Calculated properties

Tl2Te3 [Cc], on the r2SCAN+rVV10 structure | G₀W₀@HSE06 | calculated E$_g$ (direct) 1.23 eV [experiment: Tl2Te3 (C2/c): band gap 0.7 eV]
α-MoO3 [Pnma], on the r2SCAN+rVV10 structure | G₀W₀@HSE06 | calculated E$_g$ (direct) 5.01 eV [experiment: MoO3 (orthorhombic alpha-MoO3, Pnma): smallest direct gap 3.2 eV (nanostructure, diffuse reflectance spectroscopy)]
monoclinic GaTe | vdW-DF3-opt2 | calculated E$_g$ (direct) 0.64 eV [experiment: band gap 1.8 eV (layered, 0 K)]
La2MgTiO6 [P21/c] | RPBE | calculated E$_g$ (direct) 3.21 eV
YCsTe$_3$O$_8$ [R-3, #148] | HSEsol | calculated E$_g$ (direct) 4.70 eV
Na2Ta4O11 [R-3c] | B3LYP | calculated E$_g$ (direct) 5.40 eV [experiment: smallest direct gap 4.5 eV (powder, UV-vis diffuse reflectance)]
Ta$_2$K$_3$AsSe$_{11}$ [Cc, #9], on the r2SCAN+rVV10 structure | PBE0 | calculated E$_g$ (direct) 2.69 eV
In4Se3 [Pnnm] | revPBE | calculated E$_g$ (direct) 0.34 eV [experiment: band gap 0.64 eV (orthorhombic, direct)]
InSb$_2$Se$_4$Br [C2/m, #12] | AM05 | calculated E$_g$ (direct) 1.13 eV [experiment: band gap 1.35 eV (UV-vis diffuse reflectance)]
CuCsS$_6$ [P-1, #2], on the r2SCAN+rVV10 structure | HISS | calculated E$_g$ (direct) 2.43 eV [experiment: band gap 2.2 eV]
omeiite (OsAs$_2$) [Pnnm, #58] | revPBE | calculated E$_g$ (direct) 0.89 eV
wolframite TaInO$_4$ | PBE0 | calculated E$_g$ (direct) 6.29 eV
Cs$_2$TeI$_6$ [Fm-3m, #225] | DFT-HSE06 | calculated E$_g$ (direct) 2.33 eV
defect chalcopyrite HgGa2S4 [I-4] | DFT-PBEsol | calculated E$_g$ (direct) 1.61 eV [experiment: smallest direct gap 2.84 eV (thiogallate, 300 K, optical)]
Ba$_4$B$_{11}$O$_{20}$F [Cmc2$_1$, #36], on the r2SCAN structure | PBE0 | calculated E$_g$ (direct) 7.45 eV
Bi2Fe4O9 [Pbam] | PBE+U | calculated E$_g$ (direct) 2.04 eV [experiment: Bi2Fe4O9 (Pbam): smallest direct gap 2.8 eV (film, optical)]
M'-type TaYO$_4$, on the r2SCAN structure | LAK | calculated E$_g$ (direct) 5.17 eV [experiment: TaYO4 (C2/c): band gap 5.0 eV (transmittance)]
orthorhombic SiSe$_2$, on the r2SCAN+rVV10 structure | GLLB-SC | calculated E$_g$ (direct) 3.47 eV
Ba8Sn4S15 [Pca21] | HSE06+D3 | calculated E$_g$ (direct) 2.85 eV [experiment: band gap 2.31 eV (orthorhombic)]
V$_2$ZnBa$_2$O$_8$ [P2$_1$/c, #14], on the r2SCAN structure | PBE0 | calculated E$_g$ (direct) 5.93 eV
CaV2O6 [C2/m], on the r2SCAN structure | r²SCAN0 | calculated E$_g$ (direct) 5.58 eV
Rb$_4$GeP$_4$S$_{12}$ [C2/c, #15], on the r2SCAN+rVV10 structure | DD-r²SCANH with spin-orbit coupling | calculated E$_g$ (direct) 4.13 eV
Ga$_2$BaGe$_2$O$_8$ [P2$_1$/c, #14] | revPBE+D3 | calculated E$_g$ (direct) 3.42 eV
perovskite CoKF$_3$ | r²SCAN0 | calculated E$_g$ (direct) 6.74 eV